Calculated properties

Crystal & Method & Formation energy from the elements [eV/atom] & measured \\
\hline
B4 magnesium sulfide & TM & -1.48 & MgS (Fm-3m): formation enthalpy = -345 kJ/mol (298 K, thermochemical tables) \\